First-principles data

TPSS run on lithium metatantalate (Pnma) (remark: doubtful: it includes the strain energy of another functional's geometry) finished: energy relative to the Cmcm phase = -73.48 meV per atom
LDA run on alpha-quartz SiO2 (P3221) finished: cell length a = 4.877 Å, c lattice constant = 5.382 Å, theoretical density = 2.700 g/cm^3, mean NN distance = 1.613 Å; vs experimental value: a = 4.913, c = 5.405 Å (quartz, 298 K), density 2.65 g/cm³ (β-quartz (low-temperature, trigonal), 298 K)
LDA run on HfNbV2O8 (P2/m) (remark: doubtful: the average over energy may be far from the value at the Fermi level itself, and can even change the other way) finished: density of electronic states g(E) within roughly 0.4 eV on either side of the Fermi level = 0.558 states/eV per atom
PBEsol run on Al₃GaN₄ (Cm), (001) in-plane biaxial strain of +1% finished: harmonic mean of the directional hole effective masses = 0.674 mₑ, strain-induced change in total energy = 2.421 meV per atom, mean in-plane normal stress in the tension-positive convention = 3.703 GPa
r2SCAN run on manganese(II) niobate (P4₂/mnm) finished: net spin moment = 0.56 Bohr magnetons per atom
PBE+D3(BJ) run on HfZrSi2O8 (Amm2) finished: harmonic mean of the directional hole effective masses = 1.409 mₑ
TPSS run on Br₂HgP₂Y₂ (R3m) finished: computed band gap = 0.00 eV
PBE run on Mo2Pt2Cu (I4mm) finished: volume per atom = 14.8 Å³ per atom
PBEsol run on hcp ruthenium metal, shear strain of +1.12% between the [0001] and [1-100] directions finished: minimum optical phonon frequency ω_min at the Γ point (imaginary modes negative) = 200.9 cm⁻¹
PBE+D3(BJ) run on WMo3S8 (Cm), +1% uniaxial strain along [010] (remark: doubtful: the k-points may have missed a band edge, or a crossing of bands) finished: computed band gap = 0.80 eV
PBEsol+D3(BJ) run on potassium hexabromoselenate(IV) (Fm-3m), uniaxial [110] strain of +1% finished: computed band gap = 1.15 eV
GFN1-xTB (tight binding) run on zinc blende indium(III) arsenide (F-43m), shear strain of +4.5% between the [001] and [110] directions finished: minimum optical phonon frequency ω_min at the Γ point (imaginary modes negative) = 226.0 cm⁻¹
PET-OMat-S (machine-learned potential) run on BHf₄In₂O (P-3m1) (remark: without LO-TO splitting) finished: maximum zone-center phonon frequency (no LO-TO splitting) = 559 cm⁻¹
SevenNet-0 (machine-learned potential) run on CuZr (Cmcm), +2% uniaxial strain along [001] finished: volume per atom = 17.7 Å³ per atom
GFN1-xTB (tight binding) run on 3R-WS2 (R3m) finished: volume per atom = 16.9 Å³ per atom; vs experimental value: volume 17.74 Å³/atom (diffraction)
rigid-ion Morse (force field) run on GeO₈Sn₃ (Pmmm), (001) in-plane biaxial strain of -1% finished: volume per atom = 11.1 Å³ per atom
LDA run on HfSiC2 (P63mc) finished: formation enthalpy = -0.05 eV atom⁻¹
HSE06@PBE run on NaLiS2 (P3m1), +1.5% biaxial strain in the (0001) plane finished: computed band gap = 2.32 eV
r2SCAN run on HfZr3Au6In6 (I-42m) finished: density of electronic states g(E) within roughly 0.4 eV on either side of the Fermi level = 0.590 states/eV per atom
PET-OMAD-S (machine-learned potential) run on AlLa₆Mg (P4/mmm) finished: minimum optical phonon frequency ω_min at the Γ point (imaginary modes negative) = 16.29 cm⁻¹
PBEsol run on IrO₄Ru (Cmmm), (100) in-plane biaxial strain of -1.5% finished: volume per atom = 10.2 Å³ per atom
PBEsol run on Mo₄SSe₇, 2D sheet finished: formation enthalpy = -0.74 eV atom⁻¹
LDA run on Fe₃Mn₃Sn₂ (P-6m2) finished: formation enthalpy = 0.10 eV atom⁻¹
LDA run on AuPdSn₂ (P-3m1), uniaxial [0001] strain of +1% finished: density of electronic states g(E) within roughly 0.2 eV on either side of the Fermi level = 0.338 states/eV per atom, mean magnitude of the group velocity on the Fermi surface = 9.752 10⁵ m/s
PBEsol run on ScInAl2N4 (P3m1), -3% biaxial strain in the (10-10) plane, other dimensions held finished: strain-induced change in total energy = 28.23 meV per atom, mean in-plane normal stress in the tension-positive convention = -12.65 GPa
PBEsol run on Al4PAs3 (P-43m) (remark: without LO-TO splitting) finished: maximum zone-center phonon frequency (no LO-TO splitting) = 395 cm⁻¹
PBE run on FeSi-type cobalt monosilicide (remark: without LO-TO splitting) finished: maximum zone-center phonon frequency (no LO-TO splitting) = 424 cm⁻¹; vs experimental value: highest zone-centre phonon 420 cm⁻¹ (single crystal, infrared reflectivity)
PBEsol run on O₄SiSn (P2), (010) in-plane biaxial strain of +1.6% finished: volume per atom = 14.2 Å³ per atom
optB88-vdW run on TaW6Mo (R-3m), +4.5% shear strain between [0001] and [1-100] finished: density of electronic states g(E) within roughly 0.2 eV on either side of the Fermi level = 0.413 states/eV per atom
r2SCAN+rVV10 run on Al₂Ge₂O₅ (P-3m1) finished: volume per atom = 10.8 Å³ per atom
PBEsol run on Pt4Mn3Al (Im-3m), on the lattice of Ni4Mn3Al finished: density of electronic states g(E) within roughly 0.2 eV on either side of the Fermi level = 1.043 states/eV per atom, spin polarization P close to the Fermi level = -41.42 %, single-crystal elastic constant C11 = 221.2 GPa, single-crystal elastic constant C12 = 484.0 GPa, single-crystal elastic constant C44 = 209.2 GPa, largest atomic spin magnetic moment = 3.071 Bohr magnetons
PBE run on Ba₂LaNbO₆ (C2/m) (remark: without LO-TO splitting) finished: maximum zone-center phonon frequency (no LO-TO splitting) = 732 cm⁻¹